compound & symmetry & system & observed & functional & result \\
\hline
orthorhombic SnWO$_5$ & No. 26 & - & - & DFT (PBE) & calculated band gap 0.41 eV \\
monoclinic ordered W$_{0.4}$Mo$_{0.6}$(100) surface & No. 12 & film 10.5 angstroms in thickness & - & DFT (PBE) & workfunction 4.10 eV \\
orthorhombic W$_2$Mo(001) surface & No. 69 & film 6.7 angstroms in thickness & - & DFT-LDA & specific surface energy 3.89 J/m^2 \\
tetragonal PbSi$_4$Ge$_5$ & No. 119 & - & - & PET-OMat-S (machine-learned potential) & atomic volume 23.9 A^3/atom \\
Al4BAs4Sb & Cm & - & - & DFT (PBEsol) & calculated HOMO-LUMO gap 0.086 eV \\
Co3Al8 & C2/m & - & - & DFT-LDA & unit cell dimension a 8.320 Å; b 3.624 Å; c lattice constant 9.672 Å \\
trigonal Hf$_2$TiNb$_3$N$_6$ & No. 156 & O on the N site (site 3 of 6), doped with 16.7% oxygen & - & WC & electronic density of states near the Fermi level (within about 0.4 eV) 0.377 states/eV per atom \\
Ti2N2O & Cc & - & - & r2SCAN meta-GGA & atomic volume 10.5 A^3/atom \\
tetragonal ordered Mg$_{0.5}$Cd$_{0.5}$O & No. 123 & - & - & r2SCAN meta-GGA & atomic volume 11.6 A^3/atom \\
rhombohedral Ti$_2$CN(11-20) surface & No. 166 & film 7.5 angstroms in thickness & - & r2SCAN meta-GGA & specific surface energy 3.39 J/m^2 \\
InN & F-43m & - & InN (P63mc): volume 15.39 Å³/atom (diffraction) & revTPSS & atomic volume 15.9 A^3/atom \\
tetragonal Ti$_2$Ag(001) surface & No. 139 & film 18.1 angstroms in thickness & - & DFT (PBE) & mean distance to the closest neighbouring atom 2.851 Å; slab thickness between the outermost nuclei 16.05 Å; shortest interatomic distance d$_{min}$ 2.793 Å \\